Calculated properties

Q: What does r²SCAN give for YTlO3 [R32, no. 155]?
A: The volume is 14.6 Å³ per atom.

Task: estimate the r²SCAN result for GaBP2 [R3m] (+2% biaxial strain in the (0001) plane).
Answer: volume 16.6 Å³ per atom

Q: What does PET-MAD-S 1.6 (machine-learned potential) give for NbAsP [Cm, no. 8] (under an applied pressure of 4 GPa)?
A: The volume is 16.7 Å³ per atom.

Task: estimate the MACE-MPA-0 (machine-learned potential) result for Mg2AsBr [R3m].
Answer: volume 29.3 Å³ per atom

Q: What does PBE give for Ce2CoAgIn [Pmc21] (-1% biaxial strain in the (100) plane)?
A: The volume is 22.6 Å³ per atom.

As measured, GdRh5 (P6/mmm) has a volume of 16.60 Å³/atom (diffraction).
Q: What does PBEsol give for GdRh5 [P6/mmm, no. 191]?
A: The volume is 16.4 Å³ per atom.

Q: What does PBE+D3(BJ) give for BiSb3Se2Te3S [Cm, no. 8]?
A: The volume is 29.1 Å³ per atom.

Task: estimate the PBEsol result for HfV3N4 [R-3m, no. 166].
Answer: volume 9.2 Å³ per atom